First-principles data

A neutral As-on-Se antisite (next to 1 Sb) in a sheet of As2Sb2Se3Te3 (30-atom cell, from the pure elements) was studied in DFT-PBE, where its formation enthalpy equals 1.13 eV. The (100) surface of PbSi2C3 (space group Imm2) (9.8 Å film) was studied in DFT-PBE, where its EA equals 4.85 eV. A sheet of CdI2-type hafnium disulfide (5 layers) was studied in PBE+D3(BJ), where its avg. NN distance rNN equals 2.536 Å, its height difference Δz between the highest and lowest atoms equals 25.91 Å and its average interlayer distance d equals 5.749 Å. Within DFT-PBE, the (11-20) surface of ScGaMgO4 (space group R3m) (6.7 Å film) is found to have an EA of 2.77 eV. A sheet of CdMnCl4 (space group P2/m) (1 layer) was studied in DFT-HSE06, where its magnetic moment per atom equals 0.83 Bohr magnetons per atom. The (11-20) surface of α-nickel(II) sulfide (3.4 Å film) was studied in DFT (LDA), where its DOS near EF (about ±0.4 eV) equals 1.054 states/eV per atom. Within MACE-MPA-0 (machine-learned potential), ordered Cs0.5Rb0.5TlBi2O4 (space group C2) is found to have a V/N of 25.9 Å^3/atom. The (001) surface of Ti2CrN3 (space group Immm) (17.5 Å film) was studied in DFT-PBEsol, where its DOS near EF (about ±0.2 eV) equals 0.384 states/eV per atom, its spin polarisation near the Fermi level equals -7.83 % and its maximum spin magnetic moment on a single atom equals 2.099 μ_B. A sheet of Ge2SSe (space group P21/m) (2 layers) was studied in DFT-PBE, where its VBM depth below vacuum equals 4.64 eV. In experiments on Ge2SSe (alloy, Pnma), the ionisation energy is 5.6 eV (XPS). Within DFT-PBE, the (001) surface of gamma-lithium iron(III) oxide (space group I4_1/amd) (4.2 Å film) (remark: not the ground state) is found to have a calculated E_gap of 0.00 eV. The (010) surface of ZrTiSi2 (space group Pmc21) (5.1 Å film) was studied in PW91, where its DOS near EF (about ±0.2 eV) equals 1.174 states/eV per atom. WSiC2 (space group P6_3mc) was studied in LAK, where its DOS near EF (about ±0.4 eV) equals 0.355 states/eV per atom. Within DFT-PBEsol, the (100) surface of ordered CrAs0.5Sb0.5 (space group Pmn2_1) (5.5 Å film) is found to have a magnetic moment per atom of 1.46 Bohr magnetons per atom. Within DFT-HSE06, the (010) surface of marcasite-type OsP2 (space group Pnnm) (14.7 Å film) is found to have a VBM depth below vacuum of 5.91 eV. The (110) surface of Mg2CdZnO4 (space group P4mm) (4.4 Å film) was studied in DFT-PBEsol, where its specific surface energy equals 0.73 J/m2. The (001) surface of diamond cubic tin (14.9 Å film, hydrogen-capped) was studied in DFT-PBE, where its VBM depth below vacuum equals 4.72 eV. Within SevenNet-l3i5 (machine-learned potential), a neutral N_i center in SD-Li2PNO2 (48-atom cell, from the pure elements) is found to have a formation enthalpy of 3.35 eV. The (010) surface of Hf3P2 (space group Pnma) (5.3 Å film) was studied in DFT-PBEsol, where its specific surface energy equals 2.28 J/m2. Within DFT-r2SCAN, Hf2Ge (space group I4/mcm) is found to have a DOS near EF (about ±0.4 eV) of 0.379 states/eV per atom. Within mBJ, C substituting for N (site 1 of 2) in BN (space group P-6m2) (4.17% C) is found to have a calculated largest energy gap near the Fermi level of 2.898 eV and a calculated energy gap between occupied and unoccupied states of 2.402 eV. In the lab, undoped BN (P-6m2) shows an optical gap of 6.04 eV (deep-UV cryogenic micro-photoluminescence of the exciton). Within DFT (LDA), Cd2Zn8S8TeSe (space group Pm) is found to have a calculated E_gap of 0.45 eV. Within DFT-PBEsol, TiCo (space group Pm-3m) is found to have a V/N of 12.7 Å^3/atom. A neutral W_Mo center (site 3 of 3) in ordered W0.375Mo0.625N (space group Cm) (32-atom cell, from the pure elements) was studied in DFT (LDA) (remark: doubtful: it includes the strain energy of another functional's geometry), where its formation enthalpy equals 0.43 eV. A Pb_Ga center (next to 4 N) in GaAlNP (space group P3m1) (12.5% Pb) was studied in DFT-HSE06 (remark: doubtful: the moment doesn't fit the electron count, so bands are partly filled on this k-mesh), where its calculated energy gap between occupied and unoccupied states equals 0.000 eV, its total spin moment per cell equals 0.500 μ_B and its maximum spin magnetic moment on a single atom equals 0.145 μ_B. Within DFT-PBE, the (100) surface of Fe4Ni (space group C2/m) (17.5 Å film) is found to have a magnetic moment per atom of 2.24 Bohr magnetons per atom. Within DFT-PBEsol, Ge2SnN4 (space group Pm) is found to have a V/N of 13.6 Å^3/atom. O substituting for N (site 2 of 4) in GaAl3N4 (space group Pm) (1 in 16) was studied in HSEsol, where its calculated largest energy gap near the Fermi level equals 3.098 eV, its calculated energy gap between occupied and unoccupied states equals 0.602 eV, its total spin moment per cell equals 0.988 μ_B and its maximum spin magnetic moment on a single atom equals 0.126 μ_B. Experimentally, Al0.75Ga0.25N (alloy, wurtzite, P63mc) has a band gap of 5.25 eV (film, 300 K, deep-UV photoluminescence). HfSnPtSe6 (space group P3m1) was studied in PBE+D3(BJ), where its unit-cell parameter a equals 3.766 Å and its lattice parameter c equals 17.10 Å. Within DFT-PBEsol, Cs2PtC2 (space group P-3m1) (remark: doubtful) is found to have an average high-frequency dielectric constant of 6.955. Within DFT-PBEsol, a (0001) film of Mg3Sn (about 13 Å thick, with Cd for the outermost Mg) is found to have a WF of 3.99 eV. Within DFT-PBEsol, a neutral Co_i center in CoNiSi4 (space group R-3m) (24-atom cell) is found to have a DOS near EF (about ±0.4 eV) of 0.219 states/eV per atom. Within PBEsol+D3(BJ), Se substituting for Cl in beta-MgCl2 (space group P-3m1) (under +1% of biaxial strain in the (0001) plane, 1 in 36) is found to have a total spin moment per cell of 1 μ_B and a maximum spin magnetic moment on a single atom of 0.737 μ_B.